How well do first-principles methods describe Hf2In5 (P4/mbm)?

Lattice constant a. Calculations give 10.32 Å with r2SCAN. Experiment gives 10.247 Å (single crystal, single-crystal X-ray diffraction).

Lattice constant c. Calculations give 3.054 Å with r2SCAN. In the lab it is 3.057 Å (single crystal, single-crystal X-ray diffraction).